According to WC, trigonal MgZnO2 [P3m1, #156] (under uniaxial strain of +4.5% in the [0001] direction, other dimensions fixed) has a computed Eg (direct) of 1.555 eV. Experiment gives MgZnO2 (alloy, P63mc) a band gap of 4.5 eV (film).